| Formula | Space group | System | Theory | Remark | Result | measured |
|---|---|---|---|---|---|---|
| CoNiCuAl3 | P3m1 | (11-20) plane strained biaxially by -1.6% | SevenNet-0 (machine-learned potential) | - | volume 12 Å³/atom | - |
| Hf3C2N | P-3m1 | - | MS-B86bl | - | density of states within about 0.2 eV of the Fermi level 0.152 states/eV per atom | - |
| TiIrAs | P-62m | - | HSE06 | - | density of states within about 0.2 eV of the Fermi level 0.420 states/eV per atom | - |
| Hf3NbRu2Zn2 | I4mm | - | PBEsol | - | formation energy -0.3 eV/atom | - |
| TaNb3V4Al4 | Pmm2 | -0.5% biaxial strain in the (001) plane | r²SCAN | - | theoretical band gap 0.0 eV | - |
| BaPt2Zn4 | I4/mmm | - | MACE-MPA-0 (machine-learned potential) | - | elastic constant C44 19.12 GPa; Poisson's ratio (Hill average) 0.360; longitudinal speed of sound in a polycrystal 3.528 km/s; transverse speed of sound in a polycrystal 1.652 km/s; elastic Debye temperature 210.1 K | - |
| TaIrRuAl | R3m | - | AM05 | - | theoretical band gap 0.0 eV | - |
| elpasolite Cs2NaYBr6 | Fm-3m | - | PBEsol | - | volume 35 Å³/atom | volume = 36.12 Å³/atom (diffraction) |
| Ti4NbCo | P4/mmm | applied [001]–[100] shear of +2.25% | r²SCAN | - | theoretical band gap 0.0 eV | - |
| Sr2Ca2Zn2P2BiSb | Cm | - | PBEsol | - | lowest optical phonon at the zone centre (negative if imaginary) 38.91 cm⁻¹ | - |
| ordered Mg0.5Hg0.5S | I-42d | - | LDA | doubtful: it includes the strain energy of another functional's geometry | formation energy -0.9 eV/atom | - |
| Ba2HfZrO6 | P4/mmm | -2.4% biaxial strain in the (001) plane, other dimensions held | mBJ | - | theoretical smallest direct gap 4.586 eV | - |
| CsCl-type PdCu | - | (111)-plane biaxial strain: -1.5%, cell clamped out of plane | r²SCAN | - | lowest optical phonon at the zone centre (negative if imaginary) 218.6 cm⁻¹ | - |
| RbTaSCl4 | C2 | (010) plane strained biaxially by +1% | r²SCAN | - | volume 29 Å³/atom | - |
| ordered Cs0.5Rb0.5AsF4 | C2 | - | r²SCAN | - | formation energy -2.6 eV/atom | - |
| Mo2PtCu | Pmm2 | - | LDA | - | formation energy -0.1 eV/atom | - |
| MgZnSn | P6_3mc | - | HSE06 | doubtful: it includes the strain energy of another functional's geometry | formation energy -0.1 eV/atom | - |
| Ag2HgGeSe3Te | Cm | under 2 GPa | r²SCAN | doubtful: the gap is so narrow that the bands may be crossed or inverted | theoretical band gap 0.0 eV | - |
| Ca3Fe2O5 | Immm | - | rVV10 | - | density of states within about 0.2 eV of the Fermi level 0.460 states/eV per atom; spin polarisation near the Fermi level -63.38 %; largest spin moment on one atom 2.569 μB | - |
| CsSnH | Ama2 | - | evGW@r2SCAN | - | theoretical band gap 1.7 eV | - |
| K4IBrCl2F4 | Amm2 | -1.5% biaxial strain in the (001) plane | GAM | - | theoretical band gap 1.9 eV | - |
| InAl3As2Sb2 | R3m | -1.5% biaxial strain in the (0001) plane | r²SCAN | without LO-TO splitting | highest zone-center phonon frequency 371 cm-1 | - |
| InGa2Te2Se | Cm | - | HISS+SOC | - | theoretical smallest direct gap 1.978 eV | - |
| VPtGa | P-62m | - | HSE06 | - | theoretical band gap 0.0 eV | - |
| AlInGa2As3Sb | Amm2 | +3% biaxial strain in the (001) plane | r2SCAN+SOC | - | energy relative to the unstrained cell 13.26 meV/atom; mean in-plane stress, positive in tension 2.653 GPa | - |
| AgAlO2 (silver aluminum oxide) | Pna2_1 | applied [001]–[010] shear of +3.6% | PET-OMAD-S+D3(BJ) (machine-learned potential) | - | energy relative to the unstrained cell 1.482 meV/atom; shear stress 1.130 GPa | - |
| Pd3Ag | Cmmm | - | PBEsol | - | density of states within about 0.4 eV of the Fermi level 1.107 states/eV per atom | - |
| CaMgAgY | F-43m | uniaxial [110] strain of +3.6%, laterally clamped | PET-OMat-S (machine-learned potential) | without LO-TO splitting | highest zone-center phonon frequency 216 cm-1 | - |
| MgY3C | Pm-3m | - | PBEsol | - | density of states within about 0.2 eV of the Fermi level 1.378 states/eV per atom; shear modulus (Hill average) 35.09 GPa; Young's modulus (Hill average) 90.02 GPa; elastic constant C11 103.2 GPa; elastic constant C12 52.00 GPa; elastic constant C44 43.31 GPa | - |
| Mn5Si | R32 | - | SevenNet-0 (machine-learned potential) | - | lowest optical phonon at the zone centre (negative if imaginary) -95.55 cm⁻¹ | - |
| Mg2AgInSe4 | I-42m | under 1 GPa | HSE06 | - | theoretical band gap 2.3 eV | - |
| Y3TeS2 | P-3m1 | - | r²SCAN | - | density of states within about 0.2 eV of the Fermi level 0.511 states/eV per atom; Drude plasma energy (mean over directions) 4.065 eV; Drude plasma energy (in the basal plane) 4.278 eV; Drude plasma energy (along c) 3.601 eV; resistivity times mean free path, ρλ (mean over directions) 16.88 10⁻¹⁶ Ω m²; resistivity times mean free path, ρλ (in the basal plane) 15.61 10⁻¹⁶ Ω m² | - |